DFT results

crystal & space group & case & functional & remark & result & measured \\
\hline
NbOCl₂Br & C2 & Se_Br, sublattice concentration 1/6 & DD-r2SCANH & doubtful & computed widest gap in the density of states around EF 2.512 eV & - \\
Mn₂GeBr₆ & C2/m & Fe_Mn, sublattice concentration 1/8 & rVV10 & doubtful: it relaxed to a cell whose proportions differ from the given one's by over 8% & computed widest gap in the density of states around EF 0.481 eV; computed gap between the highest occupied and lowest unoccupied levels 0.477 eV & - \\
BaSc2HfO6 & Pmc21 & neutral Sc vacancy, 40-atom cell & r²SCAN & - & computed widest gap in the density of states around EF 2.891 eV; computed gap between the highest occupied and lowest unoccupied levels 0.292 eV & - \\
iron disilicide & Cmce & Be_Si (site 1 of 2), 6.25% Be-doped & optB88-vdW & doubtful: the moment doesn't fit the electron count, so bands are partly filled on this k-mesh & computed widest gap in the density of states around EF 0.424 eV; computed gap between the highest occupied and lowest unoccupied levels 0.000 eV & undoped FeSi2 (Cmce): band gap = 0.88 eV (thermal gap extrapolated to 0 K, intrinsic range, resistivity vs temperature) \\
GaAl₂B₂As₅ & R3m & Sn_Ga, sublattice concentration 1/4 & PBEsol & - & computed widest gap in the density of states around EF 0.376 eV; computed gap between the highest occupied and lowest unoccupied levels 0.000 eV & - \\
MgZnGe3O8 & Cm & neutral H interstitial, 26-atom cell & LDA & - & computed widest gap in the density of states around EF 2.551 eV; computed gap between the highest occupied and lowest unoccupied levels 0.000 eV & - \\
Sc2InN3 & P2/m & Ga substituting for In, 1 in 4 & MN15 & - & computed widest gap in the density of states around EF 3.468 eV; computed gap between the highest occupied and lowest unoccupied levels 3.468 eV & - \\
LiCa₃SbO₆ & R-3c & - & r²SCAN & - & computed widest gap in the density of states around EF 4.464 eV; computed gap between the highest occupied and lowest unoccupied levels 4.464 eV & - \\
MnB2TiO6 & R-3 & - & r²SCAN & - & computed widest gap in the density of states around EF 1.522 eV; computed gap between the highest occupied and lowest unoccupied levels 1.522 eV & - \\
Pb3Sn3SeTe5 & P2/m & neutral Sn vacancy (next to 1 Se and 5 Te), 24-atom cell & r²SCAN & - & computed widest gap in the density of states around EF 0.312 eV; computed gap between the highest occupied and lowest unoccupied levels 0.000 eV & - \\
ordered In₀.₂Ga₀.₂Al₀.₆Sb & R3m & Ge_Sb (site 3 of 5), sublattice concentration 1/20 & HSE06 & - & computed widest gap in the density of states around EF 0.846 eV; computed gap between the highest occupied and lowest unoccupied levels 0.000 eV & - \\
GaAl₂P₂Sb & Imm2 & - & LDA & - & computed widest gap in the density of states around EF 0.671 eV; computed gap between the highest occupied and lowest unoccupied levels 0.671 eV & - \\
ordered GaP₀.₈₇₅As₀.₁₂₅ & Fmm2 & - & r2SCAN+SOC & - & computed widest gap in the density of states around EF 1.769 eV; computed gap between the highest occupied and lowest unoccupied levels 1.769 eV & - \\
ilmenite-type MgGeO3 & R-3 & - & LAK & - & computed widest gap in the density of states around EF 5.125 eV; computed gap between the highest occupied and lowest unoccupied levels 5.125 eV & MgGeO3 (Pbca): optical gap = 5.68 eV (polycrystal, 295 K, diffuse reflectance) \\
Sc₂Bi₃SbTe₉ & Cm & Zr_Bi (site 1 of 3), 16.7% Zr-doped & rVV10 & - & computed widest gap in the density of states around EF 0.635 eV; computed gap between the highest occupied and lowest unoccupied levels 0.000 eV & - \\
K₄AgAuP₂ & C2/m & Auᵢ⁰, 32-atom supercell & HSE06 & - & computed widest gap in the density of states around EF 1.134 eV; computed gap between the highest occupied and lowest unoccupied levels 0.000 eV & - \\